Crystal; Space group; Case; Method; Volume [Å³ per atom]; experimental value
Ta3Bi5; Pmma; -; r2SCAN+rVV10; 28.1; -
YFeOs; P4122; -; r2SCAN; 17.4; -
SrTiN2; P21/c; -; r2SCAN; 16.1; -
Ga2Te3; Cmcm; -; r2SCAN+rVV10; 33.0; -
InSn36Si38Sb; P3; spin polarization neglected; r2SCAN+rVV10; 26.9; -
Nb3Ag5; Cmmm; -; r2SCAN; 17.8; -
Ba3HfO5; P4/nmm; -; r2SCAN; 17.9; -
Cs4MnW4Tc3O18F6; P1; -; r2SCAN+U; 15.7; -
GeP; Fm-3m; -; r2SCAN+rVV10; 16.9; GeP (C2/m): volume = 20.75 Å³/atom (90 K, diffraction)
AgCrF7; P21/c; -; r2SCAN+U+rVV10; 13.4; -
Sc16IrZnGa6Al8; Fm-3m; -; r2SCAN; 18.7; -
HoMnFeSiC; C2/m; -; r2SCAN; 13.6; -